Crystal; Space group; System; Functional; Result; experiment
cubic Cu5Ti; F-43m; -; r²SCAN; calculated band gap 0.00 eV; -
C3Nb4Si MAX phase; -; (10-10) face; r²SCAN; work function 3.79 eV; -
Ge2Te3; C2/m; -; evGW0 from r2SCAN; least direct gap by evGW0 2.02 eV; -
cubic ytterbium monophosphide; Fm-3m; -; r²SCAN; volume 22.0 Å³/atom; volume 21.39 Å³/atom (diffraction)